Simulation summary

Sr2Mg6Ge3 [P-62m] / r2SCAN / quadrupole coupling size (Ge) 20.8 MHz / highest NQR line (Ge) 3.31 MHz
SrY2Si2S8 [Cc] / r2SCAN / gap slope with pressure -26.3 meV/GPa / computed gap slope with log volume 1.15 eV / computed least direct gap slope with log volume 0.81 eV / hydrostatic bulk modulus 43.8 GPa
monoclinic Sr6ZnRu2O12 [C2/m] / r²SCAN shifted to the HSE06 gap / refractive index at long wavelengths 2.28 / electronic permittivity 5.19 / refractive index at 589 nm 2.51 / birefringence at long wavelengths 0.138 / birefringence at 589 nm 0.263 / onset of direct absorption at 1 per μm 2.62 eV
triclinic Zn2FeTeO6 [P1] / r²SCAN+U / bulk over shear modulus 3.09 / longitudinal sound speed 6.20 km/s / transverse sound speed 2.95 km/s / mean sound speed 3.32 km/s / Debye temperature 445 K / minimum lattice thermal conductivity 1.4 W/(m K)
cubic NiPt2Se4 [Fd-3m] / r2SCAN / interband ε2 (3 eV) 10 / interband ε2 (5 eV) 7.6
monoclinic NaMnTiS4 [P2/m] / r2SCAN / mean Bader basin volume (Na) 9.8 Å³ / mean Bader basin volume (Mn) 9.8 Å³ / mean Bader basin volume (Ti) 8.8 Å³ / mean Bader basin volume (S) 28.9 Å³
orthorhombic FeIn2SbO7 [Imma] / r²SCAN+U / bulk modulus 189 GPa
tetragonal Sr2PdPt3Sn4 [P-4m2] / r2SCAN / field gradient Vzz (Sr) 1.28 ×10²¹ V/m² / field gradient's asymmetry (Sr) 0.54 / quadrupole coupling size (Sr) 9.44 MHz / highest NQR line (Sr) 1.53 MHz / field gradient Vzz (Pd) 4.80 ×10²¹ V/m² / field gradient's asymmetry (Pd) 0.00
orthorhombic SrSnS3 [Pnma] / HSE06 / computed band gap 1.61 eV
rhombohedral Mg4Rh3Au [R-3m] / r2SCAN / interband ε2 (3 eV) 8.1 / interband ε2 (5 eV) 4.3
tetragonal Zr11Sb18 [I-42d] / r2SCAN / volume 24.2 Å³/atom; vs lab value: volume 23.73 Å³/atom (293 K, diffraction)
orthorhombic CuTaSe3 [Pnma] / r2SCAN / energy above hull 0.0 meV/atom / cohesive energy 4.61 eV/atom / density 7.12 g/cm³ / formation energy with spin-orbit coupling -0.717 eV/atom
Sr2Rh2P [C2/c] / r2SCAN / nearest neighbours (Rh–P) 2.34 Å / nearest neighbours (Sr–Rh) 3.07 Å
Na2PaMoO6 [C2/m] / r²SCAN shifted to the HSE06 gap / refractive index at 589 nm (at 58° from a) 2.06 / refractive index at 589 nm (at 45° from a) 2.30 / refractive index at 589 nm (at 41° from b) 2.42
BaAgAu4Sn2 [R-3m] / r2SCAN / interband ε2 (0.5 eV) 35 / interband ε2 (0.75 eV) 49 / interband ε2 (1 eV) 59 / interband ε2 (1.25 eV) 38 / interband ε2 (1.5 eV) 25 / interband ε2 (2 eV) 18
Mg4Cu3 [I4/mmm] / r2SCAN / mean Bader basin volume (Mg) 9.3 Å³ / mean Bader basin volume (Cu) 26.3 Å³
tetragonal NbPt6Al [P4/mmm] / r2SCAN / unscreened plasma energy of free electrons 2.09 eV / sunlight absorbed by an opaque piece 41 % / daylight through a 10 nm film 11 % / width of hyperbolic range 0.00 eV / mean interband ε2 from 800 to 2500 nm 36
monoclinic BiVO3 [P21/c] / r²SCAN+U / volume 12.0 Å³/atom
TiFe14Ge [Cmmm] / r2SCAN / plasma frequency 3.86 eV / rms Fermi velocity 3.79 ×10⁵ m/s / resistivity times mean free path 15.1 ×10⁻¹⁶ Ω m² / lowest plasma frequency 3.74 eV / highest plasma frequency 4.05 eV / resistivity times mean free path along best axis 12.5 ×10⁻¹⁶ Ω m²
tetragonal Li2BaSnTe4 [I-42m] / r²SCAN+rVV10 / mean Bader basin volume (Li) 4.5 Å³ / mean Bader basin volume (Ba) 29.2 Å³ / mean Bader basin volume (Sn) 23.6 Å³ / mean Bader basin volume (Te) 50.9 Å³
trigonal CsKNbF6 [P-31c] / r2SCAN / hole mass (in the ab plane) 44 m_e
triclinic Pd6AuH3 [P1] / r2SCAN / absorption of a small sphere in water (400 to 700 nm) 21 μm²/μm³ / absorption of a small sphere in water (700 to 1350 nm) 4.8 μm²/μm³
rhombohedral MgAg3Al3 [R-3] / r2SCAN / nearest neighbours (Ag–Al) 2.56 Å / nearest neighbours (Mg–Ag) 2.73 Å
tetragonal Y5ScIn4 [P4/mmm] / r2SCAN / electrons per atom (filled shells, In 5p) 2.3 / band centre from the Fermi level (filled shells, In 5p) -2.09 eV